DFT results

Crystal; Symmetry; System; experimental value; Theory; Remark; Result
WMoSSe3; P3m1; -; -; PBE+D3(BJ); -; calculated smallest direct gap 1.488 eV
AuTe2Cl; Cmcm; at 2 gigapascals; AuTe2Cl (Cmcm): a = 4.02, b = 11.867, c = 8.773 Å (diffraction, on the paper's own axes); GGA-PBE; -; "lattice constant a 4.080 Å; lattice constant b 12.03 Å; lattice constant c 8.673 Å; density 7.606 g/cm³; mean distance to the nearest neighbour 2.790 Å; shortest distance from Te to its first shell of neighbours 2.701 Å"
Mg7S4Se3; R3m; -; -; PET-MAD-S 1.6+D3(BJ) (machine-learned potential); without LO-TO splitting; highest zone-center phonon 405 cm⁻¹
ordered MgS0.25Te0.75; P-4m2; +1.5% biaxial strain parallel to (001); -; optB88-vdW; -; lowest optical phonon at the zone centre (negative if imaginary) 52.96 cm⁻¹
CoNiGeSi; Pmm2; -1.2% biaxial strain parallel to (010); -; WC; -; "density of states within about 0.2 eV of the Fermi level 0.515 states/eV per atom; mean Fermi velocity 3.160 10⁵ m/s"
hcp Cd; -; -2% biaxial strain parallel to (0001); "unstrained Cd (HCP, P63/mmc): a = 2.979, c = 5.618 Å; unstrained Cd (hexagonal, P63/mmc): density 8.65 g/cm³ (298 K)"; GGA-PBE; -; "lattice constant a 2.975 Å; lattice constant c 5.769 Å; density 8.445 g/cm³; mean distance to the nearest neighbour 2.975 Å; shortest distance from Cd to its first shell of neighbours 2.975 Å; longest distance from Cd to its first shell of neighbours 3.357 Å"
PdTaNbS6; Cm; under uniaxial strain of +2.25% in the [010] direction, other dimensions fixed; -; PBE+D3(BJ); -; calculated band gap 0.0 eV
Mn3PtAu2Sb3; P3m1; -; -; GGA-PBEsol; -; volume 21 Å³ per atom
TaTiS2Se2; C2/m; -; -; DFT-LDA; -; calculated band gap 0.0 eV
InGaSeTe; R3m; -2% biaxial strain parallel to (0001); -; DFT-LDA; -; volume 28 Å³ per atom
Sr2NbTiO6; P4/mmm; -; -; MACE-MPA-0 (machine-learned potential); -; lowest optical phonon at the zone centre (negative if imaginary) 72.71 cm⁻¹
Ga5P2As3; R3m; -; -; SevenNet-l3i5 (machine-learned potential); -; formation energy -0.4 eV per atom
zinc-blende MgSe; F-43m; -; MgSe (rock salt, Fm-3m): density 4.21 g/cm³; GGA-PBEsol; -; "density 3.279 g/cm³; mean distance to the nearest neighbour 2.570 Å; lattice constant a 5.936 Å; shortest distance from Mg to another atom 2.570 Å"
HfZrCo6B; P4mm; -; -; GGA-PBE; -; volume 12 Å³ per atom
VPt2Si3; Pmc21; +1% biaxial strain parallel to (001); -; r²SCAN; -; "density of states within about 0.4 eV of the Fermi level 0.316 states/eV per atom; energy relative to the unstrained cell 3.311 meV/atom; mean in-plane stress, positive in tension 3.609 GPa"
SnGe2STe2; Cm; -1% uniaxial strain along [010]; -; HSE06@PBE; -; calculated smallest direct gap 0.905 eV
natrite (Na2CO3); -; +1.2% biaxial strain parallel to (001); -; DFT-LDA; -; calculated band gap 4.2 eV
Ga2AlAs3; Imm2; -1.6% biaxial strain parallel to (001); -; GGA-PBEsol; without LO-TO splitting; highest zone-center phonon 366 cm⁻¹
KSbO3; R-3; -; volume 15.11 Å³/atom (diffraction); GGA-PBEsol; -; volume 15 Å³ per atom
ordered Ga1.5Al0.5O3; Cm; -3% biaxial strain parallel to (001); -; GFN1-xTB (tight binding); -; "energy relative to the unstrained cell 16.62 meV/atom; mean in-plane stress, positive in tension -8.293 GPa"
ZnSnO3; Cm; -; -; r²SCAN; doubtful: it includes the strain energy of another functional's geometry; formation energy -1.6 eV per atom
Zn3InScO6; R3m; -; -; DFT-LDA; -; electron effective mass 0.26 electron masses
BaRbFe4As4; Cmmm; AFM, alternating (001) planes; -; GGA-PBE; -; volume 21 Å³ per atom
In2Ga3AlN6; Cm; +1.5% biaxial strain parallel to (100); -; GGA-PBEsol; -; calculated smallest direct gap 0.607 eV
ZrNF; F-43m; uniaxial strain ∥ [001]: -0.5%; -; PET-OMat-S (machine-learned potential); -; volume 12 Å³ per atom
HfNbCN; R3m; uniaxial strain ∥ [1-100]: +1.5%; -; r²SCAN; -; mean transverse strain -0.358 %
AuInBr4; C2/m; -; -; DFT-LDA; without LO-TO splitting; highest zone-center phonon 197 cm⁻¹
hcp Ta; P63/mmc; -; Ta (P-421m): volume 18.41 Å³/atom (diffraction); optB88-vdW; -; volume 19 Å³ per atom
rutile-type CaBr2; -; -; CaBr2 (Pnnm): volume 32.74 Å³/atom (diffraction); r²SCAN; -; volume 34 Å³ per atom
α-MnSe; -; -; -; GGA-PBE; "not the ground state; without LO-TO splitting"; highest zone-center phonon 156 cm⁻¹
Pb2HfZrO6; P4/mmm; at 12 gigapascals; -; GGA-PBE; -; calculated band gap 2.4 eV
Nb3Mo2N5; C2/m; -; -; GGA-PBE; -; mean distance from the Mo site to its 6 nearest neighbours 2.183 Å